First-principles data

Task: estimate the SCAN+rVV10 result for MgCu2SiSSe3 (Cm) (+1.6% biaxial strain parallel to (001), zero out-of-plane strain).
Answer: hole effective mass (harmonic mean over directions) 0.516 m_0

Task: estimate the LDA result for Sr2ScO3F (P4/nmm) (remark: doubtful: it includes the strain energy of another functional's geometry).
Answer: E_f -3.64 eV atom⁻¹

Q: What does HSE06@PBE give for CaPbSn2O6 (Pmm2)?
A: The calculated minimum direct energy gap is 4.016 eV.

Task: estimate the r2SCAN result for Nb2VPt (P42/mmc) (spins alternating (110) planes).
Answer: magnetic moment per atom 0.00 μB per atom

Task: estimate the LDA result for KLiZn3O4 (Cm) (+0.5% (001) biaxial strain) (remark: doubtful: the differences between the cells may be largely numerical noise or rounding).
Answer: electron effective mass 0.29 m_0

Task: estimate the PBEsol result for NbCo2B4 (Immm) (in the unit cell of CrCo2B4).
Answer: B_0 466 GPa

Task: estimate the WC result for ordered FeSn0.5Si0.5 (P4/mmm) (in the unit cell of Fe2GaSi).
Answer: near-Fermi-level density of states (DOS, window half-width ≈ 0.2 eV) 0.359 states/eV per atom and average band velocity magnitude at E_F 3.045 10⁵ m/s

Task: estimate the PBEsol result for MoV2N (P4/nmm).
Answer: atomic volume 11.4 Å³ per atom

Task: estimate the HSE06 result for RbIBr (Cm) (remark: doubtful: it includes the strain energy of another functional's geometry).
Answer: E_f -1.24 eV atom⁻¹

Q: What does HSE12 give for Sn2Cd3S3Se2 (Imm2)?
A: The calculated electronic band gap is 1.44 eV.

Task: estimate the HSE06 result for Y5ScRh3Pd3 (Imm2) (remark: doubtful: it includes the strain energy of another functional's geometry).
Answer: E_f -1.03 eV atom⁻¹

Task: estimate the HSE06 result for SrPbHf2O6 (Imm2).
Answer: cell length a 5.786 Å, lattice parameter b 8.121 Å, unit-cell parameter c 5.813 Å, density ρ 9.091 g/cc, average distance from each atom to its closest neighbor 2.164 Å and minimum first-shell distance around O 2.066 Å

Q: What does AM05 give for Mg2CdAs2O8 (P-1)?
A: The calculated electronic band gap is 2.60 eV.

Task: estimate the MS1 result for Pd6Pt (C2/m).
Answer: atomic volume 14.6 Å³ per atom

Task: estimate the evGW0@r2SCAN result for GaBPAs (R3m) (+2.4% biaxial strain in the (0001) plane, other dimensions held).
Answer: calculated electronic band gap 1.69 eV

Task: estimate the r2SCAN result for RuAg (Pm-3m).
Answer: near-Fermi-level density of states (DOS, window half-width ≈ 0.2 eV) 1.518 states/eV per atom and average band velocity magnitude at E_F 3.623 10⁵ m/s

Task: estimate the SevenNet-0 (machine-learned potential) result for CrV2ZnN (P4/mmm) (in the unit cell of CrFe2ZnN).
Answer: C44 29.11 GPa, ν (Hill average) 0.416, polycrystalline P-wave velocity 7.793 km/s, S-wave velocity of the polycrystalline material 2.952 km/s and elastic-constant Debye temperature T_D 451.1 K

Task: estimate the PET-OMat-S (machine-learned potential) result for PdNi3GeSi3 (R3).
Answer: E_f -0.30 eV atom⁻¹

Q: What does HSE06+D3(BJ) give for C2H7ClN4O5 (P2_1/c) (remark: without LO-TO splitting)?
A: The ω_max(Γ) is 3689 1/cm.

Task: estimate the PET-OMat-S (machine-learned potential) result for MnCr2GeS6 (R3) (R3 order with 100% unlike pairs).
Answer: atomic volume 17.4 Å³ per atom

Task: estimate the PBEsol result for WN (P6_3mc) (hexagonal wurtzite as starting point).
Answer: density ρ 14.17 g/cc, average distance from each atom to its closest neighbor 1.991 Å, cell length a 2.889 Å, unit-cell parameter c 6.416 Å and minimum distance from W to any other atom 1.991 Å
In experiments on WN (phase not stated), the density is 15940 kg/m³.

Q: What does vdW-DF give for Ga2Al4Sb5P (P3m1)?
A: The calculated electronic band gap is 0.17 eV.

Q: What does SevenNet-0+D3(BJ) (machine-learned potential) give for ordered Sc2Se1.5Te1.5 (R-3m) (+0.75% (0001) biaxial strain)?
A: The strain energy E_s is 0.603 meV/atom and the average in-plane normal stress (+ tensile, − compressive) is 0.500 GPa.

Task: estimate the HSE06+D3 result for CH6BF4N3 (R3m) (at p = 3 GPa) (remark: doubtful: the pseudopotential, basis or grid may have caused an error).
Answer: cell length a 7.249 Å, unit-cell parameter c 7.821 Å, density ρ 2.056 g/cc and (V − V_0)/V_0 -11.66 %
In experiments on CH6BF4N3 (R3m) at ambient pressure, a = 7.452, c = 9.105 Å (diffraction).

Q: What does MS2 give for YBa2Ag3O6 (P4/mmm)?
A: The calculated electronic band gap is 0.00 eV.

Task: estimate the PBEsol result for NiWO4 (P2/c).
Answer: maximum local spin moment 1.506 μB
Measurements on it find an ordered moment of 2.25 μB (for Ni, by neutron diffraction, on a single crystal).

Task: estimate the PBEsol result for TaNbVO6 (Cm) (magnetic ordering: UUD).
Answer: magnetic moment per atom 0.11 μB per atom

Task: estimate the HSE06 result for CrRuIrGa (R3m).
Answer: magnetic moment per atom 0.00 μB per atom

Task: estimate the LDA result for TiVSn2S8 (P-3m1).
Answer: calculated electronic band gap 0.00 eV

Task: estimate the PBEsol result for Hf2RuPdBi2 (I-42d).
Answer: E_f -0.46 eV atom⁻¹

Task: estimate the MACE-MPA-0 (machine-learned potential) result for Fe2Ru5Si (Pbam) (remark: not the ground state).
Answer: B_0 262 GPa

Task: estimate the PBEsol result for pyrochlore Pb2Ta2O7 (Fd-3m).
Answer: ν (Hill average) 0.276, polycrystalline P-wave velocity 5.435 km/s, S-wave velocity of the polycrystalline material 3.025 km/s and elastic-constant Debye temperature T_D 416.8 K